{"formula": "ordered GeSe0.5Te0.5", "sg": "Pmm2", "xc": "PBEsol", "volume per atom [Å3/atom]": 24.2}
{"formula": "bismuthinite (Bi2S3)", "sg": "Pnma", "xc": "rVV10", "volume per atom [Å3/atom]": 26.0, "lab value": "volume 25.35 Å³/atom (diffraction)"}
{"formula": "YAu5", "sg": "P6/mmm", "xc": "MACE-MPA-0 (machine-learned potential)", "volume per atom [Å3/atom]": 20.9}
{"formula": "KBrF2", "sg": "R-3m", "xc": "r2SCAN", "volume per atom [Å3/atom]": 23.8}
{"formula": "CsAgC2", "sg": "P42/mmc", "xc": "r2SCAN+D3(BJ)", "volume per atom [Å3/atom]": 29.3}
{"formula": "Mg2CdBN3", "sg": "P6_3/mmc", "xc": "rSCAN", "volume per atom [Å3/atom]": 13.7}
{"formula": "SrMg2Bi2", "sg": "I4/mmm", "xc": "SCAN", "volume per atom [Å3/atom]": 30.6}
{"formula": "Rb2Li2TeSe", "sg": "Imma", "case": "+2% axial strain in the [001] direction", "xc": "mBEEF", "volume per atom [Å3/atom]": 30.0}